Simulation summary

compound, space group, system, functional, result, measured
Ba2SrAg, P4/mmm, -, r2SCAN+D3(BJ), density of states within about 0.2 eV of the Fermi level 1.002 states/eV per atom; mean Fermi velocity 2.978 10⁵ m/s, -
Heusler MnPd2In, -, pressurized to 5 GPa, rMS-RPBEl, density of states within about 0.2 eV of the Fermi level 0.427 states/eV per atom; mean Fermi velocity 8.003 10⁵ m/s; spin polarisation near the Fermi level -18.06 %; largest spin moment on one atom 4.097 μB, "MnPd2In (cubic, Fm-3m) at ambient pressure: ordered moment = 4.3 μB (for Mn, 4.2 K)"
In, I4/mmm, -, r2SCAN+SOC, "density of states within about 0.2 eV of the Fermi level 0.401 states/eV per atom; mean Fermi velocity 16.05 10⁵ m/s; Drude plasma energy (mean over directions) 10.52 eV; Drude plasma energy (in the basal plane) 10.33 eV; Drude plasma energy (along c) 10.88 eV; resistivity times mean free path, ρλ (mean over directions) 7.567 10⁻¹⁶ Ω m²", plasma energy = 10.9 eV (unrestricted Drude plus two-Lorentz fit)
BaAl2H2, P-3m1, fixed BaGa2H2 cell, HSEsol, density of states within about 0.2 eV of the Fermi level 0.050 states/eV per atom, -
TiCu4Al3, I4/mmm, -, r2SCAN meta-GGA, density of states within about 0.2 eV of the Fermi level 0.511 states/eV per atom, -
VZn3, Pm-3m, -, DFT (PBEsol), density of states within about 0.2 eV of the Fermi level 0.471 states/eV per atom; mean Fermi velocity 3.751 10⁵ m/s; shear modulus (Hill average) 76.35 GPa; Young's modulus (Hill average) 193.4 GPa; elastic constant C11 205.4 GPa; elastic constant C12 104.3 GPa, -
LaPtGa, P63/mmc, -, LDA (VWN), density of states within about 0.2 eV of the Fermi level 0.754 states/eV per atom, -
Ru2Ti2CN, Pm, -, OFR2, density of states within about 0.2 eV of the Fermi level 0.660 states/eV per atom, -
WRh2Al, P4/mmm, -, HSE06 hybrid DFT, density of states within about 0.2 eV of the Fermi level 0.202 states/eV per atom; mean Fermi velocity 8.790 10⁵ m/s; shear modulus (Hill average) 163.6 GPa; Young's modulus (Hill average) 409.3 GPa; elastic constant C11 552.8 GPa; elastic constant C12 111.2 GPa, -
ZrAgAl, P-6m2, -, HSE06 hybrid DFT, density of states within about 0.2 eV of the Fermi level 0.454 states/eV per atom; mean Fermi velocity 4.921 10⁵ m/s; shear modulus (Hill average) 64.05 GPa; Young's modulus (Hill average) 161.9 GPa; elastic constant C11 209.2 GPa; elastic constant C12 67.42 GPa, -
BaCoPtP2, I-4m2, -, r2SCAN meta-GGA, density of states within about 0.2 eV of the Fermi level 0.556 states/eV per atom; spin polarisation near the Fermi level 17.36 %; largest spin moment on one atom 1.397 μB, -
SrAuAs, P-6m2, fixed SrAuP cell, r2SCAN meta-GGA, density of states within about 0.2 eV of the Fermi level 0.192 states/eV per atom, -
TaMo5, Cmmm, pressurized to 10 GPa, rVV10, density of states within about 0.2 eV of the Fermi level 0.497 states/eV per atom, -
In3Zn2Sn, P4/mmm, fixed Mg3Zn2Sn cell, optB86b-vdW, density of states within about 0.2 eV of the Fermi level 0.402 states/eV per atom, -
SrMgPdGe2, I-4m2, sheared by +3% between the [100] and [001] axes, HSE03, density of states within about 0.2 eV of the Fermi level 0.292 states/eV per atom; energy relative to the unstrained cell 3.119 meV/atom; shear stress 1.543 GPa, -
TaPd2Ni, P4/mmm, -, vdW-DF2, density of states within about 0.2 eV of the Fermi level 1.783 states/eV per atom; mean Fermi velocity 1.613 10⁵ m/s; spin polarisation near the Fermi level 23.55 %; largest spin moment on one atom 0.281 μB, -